Simulation summary

| Formula | Symmetry | Case | experiment | Functional | Remark | Result |
|---|---|---|---|---|---|---|
| BaBiReSb | I4/mmm, No. 139 | - | - | GGA-PBEsol | - | volume 28.1 Å³ per atom |
| AlN₂Sc | P3̄m1, No. 164 | +3.6% shear, axes [11̄00] and [0001] | - | GGA-PBEsol | - | energy relative to the unstrained cell 6.455 meV/atom; shear stress 5.880 GPa |
| BaCuGaP₂ | I4̄m2, No. 119 | [100] axis strained uniaxially by -1% | - | GGA-PBEsol | - | lattice constant c 13.05 Å; density 5.628 g/cm³; mean distance to the nearest neighbour 2.590 Å; shortest distance from Ga to its first shell of neighbours 2.417 Å; longest distance from Ga to its first shell of neighbours 2.429 Å |
| N₂OTi₂ | Cmc2₁, No. 36 | (010) plane strained biaxially by -1.5% | - | GLLB-SC | doubtful | hole mass (harmonic mean over directions) 2.316 m_e |
| Zr3SiO8 | P4/mmm | - | - | r²SCAN | - | mean electron mass 0.34 electron masses |
| O₅SbTa | P2/m, No. 10 | (001) plane strained biaxially by +2.4% | - | GGA-PBEsol | - | lattice constant a 6.408 Å; lattice constant b 3.868 Å; lattice constant c 7.195 Å; density 7.139 g/cm³; mean distance to the nearest neighbour 1.965 Å; shortest distance from Sb to its first shell of neighbours 1.950 Å |
| ilmenite TiFeO3 | R-3 | - | ordered moment = 4 μB (ilmenite, for Fe) | LAK | - | density of states within about 0.2 eV of the Fermi level 0.184 states/eV per atom; spin polarisation near the Fermi level -100 %; largest spin moment on one atom 3.758 μB |
| β-Y2Si2O7 | C2/m | +0.8% biaxial strain in the (100) plane | unstrained Y2Si2O7 (C2/m): volume = 12.91 Å³/atom (100 K, diffraction) | GGA-PBE | - | volume 13.4 Å³ per atom |
| rutile O₂Sn | - | [001] axis strained uniaxially by +3% | - | r²SCAN | - | lowest optical phonon at the zone centre (negative if imaginary) 125.7 cm⁻¹ |
| h-BN | P6₃/mmc, No. 194 | -2.4% uniaxial deformation along [112̄0], cell otherwise fixed | unstrained BN (hexagonal, P63/mmc): band gap = 6.0 eV (direct) | HSE06@PBE | - | computed band gap 4.90 eV |
| Se₅WZr | I4mm, No. 107 | at p = 6 GPa | - | MACE-MPA-0 (machine-learned potential) | - | volume 26.5 Å³ per atom |
| BaCaHfO₆Zr | I4̄, No. 82 | (100) plane strained biaxially by -1% | - | r²SCAN | - | volume 13.6 Å³ per atom |
| Co₂MnNi | P4mm, No. 99 | - | - | optB88-vdW | - | density of states within about 0.2 eV of the Fermi level 1.445 states/eV per atom; spin polarisation near the Fermi level -4.99 %; largest spin moment on one atom 1.657 μB |
| GeSi₃ | Pmn2₁, No. 31 | - | - | GGA-PBE | - | lowest optical phonon at the zone centre (negative if imaginary) 98.73 cm⁻¹ |
| Cu₂InO₄Sc | C2/m, No. 12 | (010) plane strained biaxially by -1.5% | - | LDA+U | - | computed smallest direct gap 1.647 eV |
| C₅Si₄Sn | R3m, No. 160 | - | - | HSE06 | - | computed band gap 1.54 eV |